At the r2SCAN+rVV10 level, the (110) surface of Pt5Sc6 (space group Immm) shows a work function of 3.41 eV.
According to r2SCAN+rVV10, Nb3MnSe6 (space group P6_322) has an energy of formation of -1.06 eV per atom.
At the r2SCAN+rVV10 level, Cd3TeO6 (space group P2_1/c) shows a shear modulus of 54 GPa and a Young's modulus of 145 GPa.
At the r2SCAN meta-GGA level, PbGe3Se4 (space group Pm) shows a shear modulus of 17 GPa and a Young's modulus of 40 GPa.
According to r2SCAN meta-GGA, Fe7Mn (space group I4/mmm) has a volume of 12.2 Å³ per atom.
According to r2SCAN+rVV10, 1T-VSe2 has an exfoliation energy of 22.9 meV/Å² and an exfoliation energy without the dispersion term of 5.2 meV/Å².
At the r2SCAN meta-GGA level, Cu3SbSe3 (space group Pnma) shows a net moment of 0.00 μB per atom.
At the RPBE level, the (11-21) surface of In3Pt2Y3 (space group P-62m) shows an adsorption energy of H by RPBE of -0.38 eV.
According to r2SCAN+U+rVV10, VOCl (space group Pmmn) has a barrier to sliding of 4.43 meV/Å².
According to r2SCAN meta-GGA, the (110) surface of Ga3Mn2 (space group P4/m) has a surface energy of 1.16 J/m².
According to HSE06 hybrid DFT, AlN (space group F-43m) has a complexity factor of the holes in HSE06 of 10.9, a hole mass in HSE06, in the lightest direction of 1.37 mₑ, a hole mass in HSE06, in the heaviest direction of 1.37 mₑ, a least vertical distance from the holes' band to the next, near its edge, in HSE06 of 0.00 eV, an assured complexity factor of the holes in HSE06 of 6.9 and an assured density-of-states mass of the holes in HSE06 of 5.04 mₑ.
According to r2SCAN meta-GGA, IrAg2O4 (space group C2/m) (remark: the magnetic order is undecided) has a net moment of 0.12 μB per atom.
According to r2SCAN+U, at 300 K with vibrations, Ni2SiO4 spinel has a volume at 300 K with vibrations by r2SCAN+U of 9.44 Å³ per atom. Experimentally, Ni2SiO4 (Fd-3m) has a volume of 9.30 Å³/atom (296 K, diffraction).
At the HSE06 hybrid DFT level, SbSe2 (space group C2/m) shows a calculated band gap of 1.07 eV.
According to rev-vdW-DF2, Ti2PSe2 (space group R-3m) has a volume of 18.9 Å³ per atom.
At the r2SCAN+rVV10 level, ScInTe3 (space group Cmc21) (orbitals: In Sc Te) shows a share of Te p at the bottom of a free layer's empty states of 14 %.
According to r2SCAN+rVV10, Sc3SiS2 (space group Immm) has a bulk modulus of 96 GPa.
According to r2SCAN+U, W12VSc11O48 (space group P2/m) has an energy of formation of -2.87 eV per atom.
According to r2SCAN meta-GGA, ScNaP2S6 (space group P-31c) has a density of 2.31 g/cm³, an energy above competing phases of 17 meV/atom and a cohesive energy of 3.97 eV/atom.
According to DFT (PBEsol), the (001) surface of Ga4CdCu15 (space group P4/mmm) has a surface energy of 1.30 J/m².
At the r2SCAN+rVV10 level, a neutral Bi vacancy in Bi4SeS5 (space group R-3m) (Bi-rich) shows a defect formation energy of 2.95 eV.
At the r2SCAN meta-GGA level, GaLaOSe2 (space group Pca2_1) shows an electronic permittivity by r2SCAN of 6.30.
According to r2SCAN+rVV10, InYb2Ge2 (space group P4/mbm) has a net moment of 0.00 μB per atom.
According to r2SCAN meta-GGA, the (010) surface of Ti2Ta3B6 (space group Cmmm) has a surface energy of 3.45 J/m².
According to r2SCAN+rVV10, the (100) surface of AgCu2Y6 (space group Immm) has a work function of 3.01 eV.
At the HSEsol level, chalcopyrite CuGaTe2 (space group I-42d) shows a net moment of 0.00 μB per atom.
At the r2SCAN meta-GGA level, interstitial N in UZrC2 (space group R-3m) shows a volume that one added N atom takes up of 6.4 Å³ and a change of the cell's net moment with one N atom added of 3.31 μB.
At the rev-vdW-DF2 level, ilmenite-type ZnTiO3 (space group R-3) shows a volume of 10.4 Å³ per atom.
At the r2SCAN meta-GGA level, Gd2MgIr2 (space group Immm) shows a bulk modulus of 105 GPa.
According to r2SCAN meta-GGA, RuSr4O6 (space group R-3c) has a largest atomic moment of 1.17 μB, a magnetisation of 0.00 T and a lead of parallel spins over the best other order of -7 meV per magnetic atom.
At the r2SCAN+rVV10 level, Th3AsTe3 (space group P21/m) shows a volume of 33.2 Å³ per atom.
At the r2SCAN meta-GGA level, SnHfO4 (space group Cmmm) (element: O, face: (0 1 0)) shows an energy of a vacancy of O in a face of 3.34 eV.